Task: estimate the HSE06 result for a MgAg2GeTe4(100) slab (I-42m, #121) (film thickness 9.5 Å).
Answer: E_vac − E_VBM 5.66 eV

Task: estimate the HISS result for an ordered Hf1.5Zr0.5Co(110) slab (Pmc2_1, #26) (film thickness 3.8 Å).
Answer: workfunction 3.01 eV

Task: estimate the PBEsol result for a W8Mo(110) slab (I4/mmm, #139) (film thickness 20.0 Å).
Answer: workfunction 4.88 eV

Q: What does HISS give for a 2D form of zirconium(IV) sulfide (R-3m, #166) (thickness 1 layer)?
A: The E_vac − E_VBM is 7.53 eV.
As measured, ZrS2 (P-3m1) has an ionisation energy of 6.9 eV (single crystal, (001) face, photoemission threshold).